Computed values

Formula  Method  Remark  Maximum zone-center phonon frequency (no LO-TO splitting) [cm-1]  expt.
c-boron nitride  PBE  without LO-TO splitting  1026  highest zone-centre phonon 1056 cm⁻¹ (zinc blende (cubic), Raman scattering)